vdW-DF predicts that the AsCuMg (10-10) surface [P63mc] (7.1 Å thick film) has a calculated band gap Eg of 0.21 eV.
MACE-MPA-0 (machine-learned potential) gives the S3Sr (010) surface [Aea2] (8.1 Å thick film) a specific surface energy of 0.25 J/m².
rev-vdW-DF2+SOC gives rhombohedral CrCl3 [R-3] a maximum local spin moment of 2.842 Bohr magnetons and a largest orbital moment magnitude on any atom of 0.021 Bohr magnetons. Measurements on it find an ordered moment of 2.86 μB (for Cr, at 5.5 K, by neutron diffraction, on a single crystal).
r2SCAN meta-GGA gives the In4LaScY2 (10-10) surface [R-3m] (7.6 Å thick film) a specific surface energy of 0.97 J/m².
r2SCAN meta-GGA gives a neutral O interstitial in AuAg12Sn6 [R-3] (38-atom cell, from the pure elements) a formation energy E_f of 0.43 eV.
DFT (PBEsol) gives a Ge_{B} center in BC4LiN4 [P-43m] (1 out of 4) a calculated max. energy gap near EF of 5.625 eV and a calculated ε(lowest unoccupied) − ε(highest occupied) of 0.000 eV.
DFT (PBEsol) predicts that a Ta_{Sc} center in zircon O4ScV (1 out of 6) (remark: doubtful: the moment doesn't fit the electron count, so bands are partly filled on this k-mesh) has a calculated max. energy gap near EF of 2.506 eV and a calculated ε(lowest unoccupied) − ε(highest occupied) of 0.000 eV. When undoped O4ScV (I41/amd) is measured, the optical gap is 3.49 eV (77 K, lowest band of the luminescence excitation spectrum).
PBEsol+D3(BJ) gives the As4Ga4InP (010) surface [Imm2] (8.1 Å thick film) (remark: doubtful: it includes the strain energy of another functional's geometry) a specific surface energy of 0.95 J/m².
DFT (PBEsol) gives an In_{i}^× center in Hg2InRbTe4 [I222] (32-atom supercell) a calculated max. energy gap near EF of 0.541 eV and a calculated ε(lowest unoccupied) − ε(highest occupied) of 0.000 eV.
PET-OMAD-S (machine-learned potential) predicts that a V_{Ti}^× center in Hf5N4Ti2Zr [P1] (36-atom cell, μi = μi(pure element)) has a formation energy E_f of 3.54 eV.
r2SCAN+SOC gives the (010) surface of Cu2HgGeS3Te [Cm] (7.9 Å film) a conduction band minimum below the vacuum level of 4.21 eV.
r2SCAN+SOC gives the IrKSe2 (11-20) surface [R-3m] (11.6 Å thick film) a calculated minimum direct band gap of 0.498 eV.
DFT (PBEsol) predicts that BaBr3I3Pb2 [P-6] (remark: doubtful) has a mean electronic dielectric constant ε∞ of 6.820 and a polarization-averaged long-wavelength refractive index of 2.611.
r2SCAN+D3(BJ) gives BiSb3Te3 [C2/m] a calculated ε(lowest unoccupied) − ε(highest occupied) of 0.000 eV.
DFT (PBEsol) predicts that AsNbNi [Pnma] has a D(E) averaged from about 0.4 eV below to about 0.4 eV above EF of 0.430 states/eV per atom.
SevenNet-l3i5 (machine-learned potential) gives wurtzite MnTe (remark: not the ground state) a volume of 33.0 A^3/atom. In the lab, MnTe (P63/mmc) shows a volume of 25.25 Å³/atom (diffraction).
EAM (force field) predicts that the MgPt8 (110) surface [I4/mmm] (17.6 Å thick film) has a specific surface energy of 2.59 J/m².
r2SCAN meta-GGA predicts that the (11-20) surface of FrKCl2 [R-3m] (7.0 Å film) has a specific surface energy of 0.23 J/m².
DD-RSH-CAM gives FeWO4Cl [P4/nmm] (remark: not the ground state) a calculated max. energy gap near EF of 4.953 eV, a calculated ε(lowest unoccupied) − ε(highest occupied) of 4.953 eV and a maximum local spin moment of 4.356 Bohr magnetons.
r2SCAN meta-GGA predicts that the (001) surface of Al12Si [Im-3] (7.6 Å film) has a calculated band gap Eg of 0.00 eV.
PBEsol+DMFT predicts that a neutral Fe-on-Si antisite in FeAlSi [I4mm] (27-atom cell) has a largest paramagnetic-state d-shell local moment at long times of 2.114 Bohr magnetons and a maximum instantaneous local moment of a d shell of 2.385 Bohr magnetons.
r2SCAN meta-GGA gives a Li_{Cu} center (site 1 of 3) in Cu9HfMg2 [R-3m] (1 out of 36) a D(E) averaged from about 0.4 eV below to about 0.4 eV above EF of 0.471 states/eV per atom.
DFT (PBEsol) predicts that a (10-10) film of YNb2B6 (about 14 Å thick ({11-20} on the underlying hexagonal axes), with Ta for the outermost Nb) has a mean distance to the closest neighbouring atom of 2.004 Å, a distance between the outermost atomic planes of 12.60 Å and a substituent–host NN distance in the slab of 2.437 Å.
DFT-LDA gives a S_{i}^× center in AlSZr3 [Cmcm] (30-atom cell, μi = μi(pure element)) (remark: doubtful: it includes the strain energy of another functional's geometry) a formation energy E_f of -1.64 eV.